Calculated properties

| formula | symmetry | theory | result | lab value |
|---|---|---|---|---|
| Zn$_{2}$NiB$_{2}$F$_{14}$ | R$\bar{3}$, no. 148 | HSE06 | calculated E$_{g}$^dir 3.25 eV | - |
| Ta$_{2}$SrRb$_{2}$O$_{7}$ | I4/mmm, no. 139 | HSE06 | calculated E$_{g}$^dir 4.15 eV; calculated band-gap energy (incl. SOC) 3.60 eV | - |
| Cs2CuGaAs2 | P42/m | HSE06 | calculated E$_{g}$^dir 1.72 eV | - |
| Zn$_{2}$CdMg$_{2}$S$_{5}$ | P2$_{1}$, no. 4 | HSE06 | calculated E$_{g}$^dir 3.56 eV | - |
| InGa2Te3 | C2/m | HSE06 | calculated E$_{g}$^dir 1.53 eV | - |
| Al$_{2}$Te$_{3}$O$_{9}$ | P6$_{3}$/m, no. 176 | HSE06 | calculated E$_{g}$^dir 4.90 eV; calculated band-gap energy (incl. SOC) 4.88 eV | - |
| Pb$_{3}$Sr$_{2}$O$_{8}$ | C2/m, no. 12 | HSE06 | calculated E$_{g}$^dir 2.65 eV | - |
| BP (boron phosphide) | R3m, no. 160 | HSE06 | calculated E$_{g}$^dir 3.80 eV; mass density 3.00 g/cm^3 | BP (F-43m): smallest direct gap 4.25 eV (film, photo- and electroreflectance); BP (sphalerite, F-43m): density 2.97 g/cm³ (theoretical (X-ray) density) |
| KNH2 | P21/m | HSE06 | calculated E$_{g}$^dir 3.58 eV | - |
| CdRaSiTe$_{4}$ | Ama2, no. 40 | HSE06 | calculated E$_{g}$^dir 1.79 eV; calculated band-gap energy (incl. SOC) 1.37 eV | - |
| CaPuO4 | C2/m | HSE06 | calculated E$_{g}$^dir 1.92 eV; mass density 7.74 g/cm^3; energy relative to competing phases 124 meV per atom | - |
| LaCa$_{2}$PI$_{4}$ | P3m1, no. 156 | HSE06 | calculated E$_{g}$^dir 2.92 eV; calculated band-gap energy (incl. SOC) 2.59 eV | - |
| WO$_{3}$ (tungsten(VI) oxide) | Ima2, no. 46 | HSE06 | calculated E$_{g}$^dir 3.08 eV | WO3 (P21/c): smallest direct gap 3.5 eV (direct optical gap, photoelectrochemical) |
| SrGeOSe$_{2}$ | P2$_{1}$2$_{1}$2$_{1}$, no. 19 | HSE06 | calculated E$_{g}$^dir 3.39 eV | band gap 3.16 eV (UV-vis diffuse reflectance) |
| Hf$_{2}$CuN$_{3}$ | R$\bar{3}$m, no. 166 | HSE06 | calculated E$_{g}$^dir 2.65 eV; calculated band-gap energy (incl. SOC) 2.38 eV | - |
| Li2SiO3 | Cmc21 | HSE06 | calculated E$_{g}$^dir 7.49 eV; mass density 2.54 g/cm^3; energy relative to competing phases -38 meV per atom | density 2.48 g/cm³ |